With r2SCAN, we obtain for tetragonal Sc5Sn2As (I4/mcm, No. 140) an E_form of -0.73 eV atom⁻¹.

Calculations on RbK4I4Br (I4/m) with r2SCAN+rVV10 yield an E_form of -1.75 eV atom⁻¹.

With r2SCAN, we obtain for tetragonal YCu4Si3 (P4/mmm, No. 123) an E_form of -0.38 eV atom⁻¹.

With r2SCAN, we obtain for Sr2PtAl (Amm2) an E_form of -0.66 eV atom⁻¹.

With r2SCAN, we obtain for monoclinic HoP5 (P2_1/m, No. 11) an E_form of -0.65 eV atom⁻¹.

Calculations on orthorhombic Ag2SbS3 (Imm2, No. 44) with r2SCAN+rVV10 yield an E_form of -0.15 eV atom⁻¹.

With r2SCAN+U, we obtain for Cr3(P2O7)2 (P-1) an E_form of -2.34 eV atom⁻¹.

Calculations on KIn2UCl8 (P2/m) with r2SCAN+rVV10 yield an E_form of -1.70 eV atom⁻¹.

Calculations on monoclinic K3MoF7 (Cm, No. 8) with r2SCAN+U yield an E_form of -2.99 eV atom⁻¹.

Calculations on tetragonal Mn2Fe (I4/mmm, No. 139) with r2SCAN yield an E_form of 0.08 eV atom⁻¹.

With r2SCAN, we obtain for tetragonal Ca2Ir3CuGe4 (P-4m2, No. 115) an E_form of -0.57 eV atom⁻¹.

Calculations on TiCoPdZn (P4mm) with r2SCAN yield an E_form of -0.44 eV atom⁻¹.

Calculations on rhombohedral KBe2CrF8 (R-3, No. 148) with r2SCAN+U yield an E_form of -3.30 eV atom⁻¹.

Calculations on monoclinic C15H17N3O4S (P2_1, No. 4) with r2SCAN+rVV10 yield an E_form of -0.15 eV atom⁻¹.

Calculations on NaZn2InCl6 (C2/c) with r2SCAN+rVV10 yield an E_form of -1.45 eV atom⁻¹.

Calculations on monoclinic CaZn2Ga4 (C2/m, No. 12) with r2SCAN yield an E_form of -0.23 eV atom⁻¹.

Calculations on Zr6NiAl2 (P-62m) with r2SCAN yield an E_form of -0.37 eV atom⁻¹.

Calculations on RbK2Au3P2 (R-3m) with r2SCAN+rVV10 yield an E_form of -0.56 eV atom⁻¹.

With r2SCAN, we obtain for tetragonal MoRh6In (P4/mmm, No. 123) an E_form of -0.27 eV atom⁻¹.

Calculations on orthorhombic BaDy2CoO5 (Pnma, No. 62) with r2SCAN+U yield an E_form of -3.18 eV atom⁻¹.

With r2SCAN, we obtain for rhombohedral K4LiRh3O8 (R-3m, No. 166) an E_form of -1.35 eV atom⁻¹.

Calculations on YPd6Sn (P4/mmm) with r2SCAN yield an E_form of -0.69 eV atom⁻¹.

With r2SCAN, we obtain for orthorhombic YZn3 (Cmcm, No. 63) an E_form of -0.41 eV atom⁻¹. Experimentally, YZn3 (Pnma) has a formation enthalpy of -160 kJ/mol (give or take 0.02, extrapolated from higher temperatures, at 298 K, from the vapour pressure of zinc).

With r2SCAN, we obtain for orthorhombic CaBi2PuO8 (Cmmm, No. 65) an E_form of -1.97 eV atom⁻¹.

Calculations on Pt4AgAu4 (I4/mmm) with r2SCAN yield an E_form of 0.02 eV atom⁻¹.

With r2SCAN, we obtain for tetragonal LaPt3As (I4mm, No. 107) an E_form of -0.96 eV atom⁻¹.

With r2SCAN, we obtain for hexagonal La3PtAl3Ge2 (P-62m, No. 189) an E_form of -0.89 eV atom⁻¹.

Calculations on monoclinic GeNTe (C2/m, No. 12) with r2SCAN+rVV10 yield an E_form of 0.03 eV atom⁻¹.

Calculations on rhombohedral Zr3VS8 (R-3m, No. 166) with r2SCAN+rVV10 yield an E_form of -1.54 eV atom⁻¹.

Calculations on triclinic C17H15CuNO4 (P-1, No. 2) with r2SCAN+rVV10 yield an E_form of -0.24 eV atom⁻¹.

With r2SCAN, we obtain for orthorhombic BaZr4N6 (Cmcm, No. 63) an E_form of -1.69 eV atom⁻¹.

With r2SCAN, we obtain for tetragonal NbRh2Pt6 (P4_2/mnm, No. 136) an E_form of -0.41 eV atom⁻¹.